We ran HSE06@PBE on a sheet of alpha-SnS [Pnma] (3 layers) and found that its calculated direct gap Eg,dir is 1.852 eV. Experimentally, bulk SnS (orthorhombic puckered-layer (Pmcn), Pnma) has a smallest direct gap of 1.28 eV (300 K, polarized reflection/transmission).
When indium at the hafnium position in hafnium(IV) telluride [#164] (1/9 substitution) is calculated with PBE (remark: doubtful: it includes the strain energy of another functional's geometry), the substitution energy is 2.40 eV.
We ran r²SCAN on a (110) film of SiS2 (about 14 Å thick) and found that its calculated E_gap is 2.80 eV.
We ran WC on boron at the carbon position in tantalum(IV) carbide [#139] (1-in-16 doping, with -1.6% equibiaxial strain parallel to (001)) and found that its density of states N(E) averaged over approximately EF ± 0.4 eV is 0.317 states/eV per atom.
We ran PBEsol on a (010)-oriented surface of Ni2GeSi [#11] (5.1 Å slab) and found that its mean NN distance is 2.266 angstrom, its z_max − z_min of the slab's atomic positions is 3.490 angstrom and its minimum distance between any two atoms is 2.237 angstrom.
We ran PBE on a (111)-oriented surface of α′-Ag3In (4.9 Å slab) and found that its surface formation energy is 0.55 J/m².
When K4Na2Al2AsP3 [#8] is calculated with PBE, the bulk elastic modulus is 24 GPa.
We ran r²SCAN+rVV10 on a nanosheet of SnGeS2Se2 [#6] (2-layer-thick film) (remark: doubtful) and found that its E_vac − E_CBM is 5.52 eV.
When antimony at the tin position (site 2 of 2) in HfSn3O8 [#21] (1/12 substitution) is calculated with rev-vdW-DF2, the substitution energy is 1.79 eV.
We ran revPBE on a (11-20)-oriented surface of SrLaGe4 [#191] (4.4 Å slab) and found that its work function is 3.39 eV.
We ran PBEsol on a neutral P vacancy in wurtzite GaP [P63mc] (36-atom cell) and found that its mean radial shift ⟨Δr⟩ of the defect's first neighbours (negative if inward) is -0.181 angstrom and its largest atomic shift in the host crystal is 0.320 angstrom.
We ran MACE-MPA-0 (machine-learned potential) on Sn3GeO8 [#121] and found that its volume is 11.2 Å3/atom.